{"compound": "InCuCa2", "space_group": "Amm2, orthorhombic", "method": "r²SCAN", "ΔH_f [eV per atom]": -0.32}
{"compound": "SnInNb", "space_group": "P4/nmm, tetragonal", "method": "r²SCAN", "ΔH_f [eV per atom]": -0.02}
{"compound": "RhSF", "space_group": "P6_3mc, hexagonal", "method": "r²SCAN", "ΔH_f [eV per atom]": -1.21}
{"compound": "RuBa3P3", "space_group": "P-1, triclinic", "method": "r²SCAN", "ΔH_f [eV per atom]": -1.10}
{"compound": "Cs2CoO3", "space_group": "Cmcm", "method": "HSE06", "ΔH_f [eV per atom]": -1.28}
{"compound": "Fe3O2F5", "space_group": "P2_1/c, monoclinic", "method": "r2SCAN+U", "ΔH_f [eV per atom]": -2.30}
{"compound": "Ga3Co7La10", "space_group": "Pmc2_1, orthorhombic", "method": "r²SCAN", "ΔH_f [eV per atom]": -0.19}
{"compound": "NiMg2CuO4", "space_group": "Imma, orthorhombic", "method": "HSE06", "ΔH_f [eV per atom]": -1.91}
{"compound": "CsCl-type GaRu", "method": "r2SCAN+rVV10", "ΔH_f [eV per atom]": -0.34, "expt.": "formation enthalpy -0.367 eV per atom (give or take 0.024, by direct synthesis calorimetry)"}
{"compound": "LaMnThOsO7", "space_group": "Imm2", "method": "r2SCAN+U", "ΔH_f [eV per atom]": -2.77}
{"compound": "Th2SbON", "space_group": "I-4m2", "method": "r2SCAN+rVV10", "ΔH_f [eV per atom]": -2.50}
{"compound": "SnPt2Sc", "space_group": "Fm-3m, cubic", "method": "r²SCAN", "ΔH_f [eV per atom]": -0.93}